First-principles data

Within HSE06, VTaNbC3 (space group P-3m1) (remark: without LO-TO splitting) is found to have a top optical phonon of 708 cm-1.

CsRb2TaTe4 (space group I-42m, No. 121) was studied in r2SCAN+D3(BJ) (remark: without LO-TO splitting), where its top optical phonon equals 212 cm-1.

Within PBEsol, AuZn2AlTe4 (space group I-42m, No. 121) (in the AgZn2AlTe4 lattice) (remark: without LO-TO splitting) is found to have a top optical phonon of 305 cm-1.

Within HSE06, TiAl3-type TaNi3 ((100)-plane biaxial strain: -2.4%) (remark: without LO-TO splitting) is found to have a top optical phonon of 269 cm-1.

Within r2SCAN, Mg2Pd3Sb (space group P-3m1) (-1.2% biaxial strain in the (0001) plane) (remark: without LO-TO splitting) is found to have a top optical phonon of 268 cm-1.

Within LDA, SrMgCu2Hg2 (space group P-3m1, No. 164) (remark: without LO-TO splitting) is found to have a top optical phonon of 240 cm-1.

ZrWTi2Si4 (space group Pm, No. 6) was studied in PET-OMAD-S (machine-learned potential) (remark: without LO-TO splitting), where its top optical phonon equals 436 cm-1.

Sn2Si3C4Ge (space group R3m, No. 160) (at a pressure of 1.5 GPa) was studied in r2SCAN (remark: without LO-TO splitting), where its top optical phonon equals 822 cm-1.

Within r2SCAN, SiGe9 (space group I-4m2, No. 119) (-1.6% strain applied along the [110] axis) (remark: without LO-TO splitting) is found to have a top optical phonon of 402 cm-1.

Within non-SCC DFTB (tight binding), 27R-SiC (-3% strain applied along the [1-100] axis) (remark: without LO-TO splitting) is found to have a top optical phonon of 893 cm-1. In the lab, unstrained SiC (3C (zinc blende), F-43m) shows a highest zone-centre phonon of 797.5 cm⁻¹ (292 K, FTIR reflectance).

YO2 (space group Immm, No. 71) was studied in r2SCAN (remark: without LO-TO splitting), where its top optical phonon equals 886 cm-1.

Al5As2Sb3 (space group R-3m, No. 166) (under biaxial strain of -3% in the (11-20) plane, other dimensions fixed) was studied in r2SCAN (remark: without LO-TO splitting), where its top optical phonon equals 315 cm-1.